First-principles data

Crystal; Symmetry; Case; Functional; Volume [Å3/atom]; experiment
Hf2SiGeO8; Cmmm, no. 65; (2+2) SL; PBEsol; 11; -
ordered ZnS0.5Te0.5; P3m1, no. 156; -; Stillinger-Weber (force field); 24; -
wurtzite HgSe; P63mc; -; PBE; 31; HgSe (F-43m): volume 28.07 Å³/atom (diffraction)
Ru2IrNi; I4/mmm; -; PBE; 13; -
cubic CsPbF3; Pm-3m, no. 221; -; PBEsol; 22; volume 22.12 Å³/atom (diffraction)
Sr2MgZnF8; P4/mmm, no. 123; (2+2) SL; SevenNet-l3i5 (machine-learned potential); 14; -
HfZrSiGeO8; I-4, no. 82; (1+1) SL; PBEsol; 10; -
LaPd2Sb2; P4/nmm; -; optB88-vdW; 24; -
RuNiGeSi; Pm, no. 6; -; r2SCAN+rVV10; 13; -
γ-MoNi3; -; -; PET-OMat-S (machine-learned potential); 12; volume 11.90 Å³/atom (diffraction)
CsSnBrI2 perovskite; P4/mmm, no. 123; -; PET-OMAD-S (machine-learned potential); 43; -
WSeS; P-6m2, no. 187; (2+2) SL; LDA; 18; -